First-principles data

Q: What does rev-vdW-DF2 give for Mg3 Sb2 in P-3m1?
A: The lattice constant a is 4.570 Å and the lattice constant c is 7.255 Å.
Experiment gives it a = 4.564, c = 7.231 Å (polycrystal, powder X-ray diffraction).

Task: estimate the r2SCAN result for Cl5 K1 Pb2 in P2_1/c (remark: it relaxed far from the starting structure).
Answer: lattice constant a 8.860 Å, lattice constant b 7.987 Å, lattice constant c 12.566 Å and cell angle β 90.03 degrees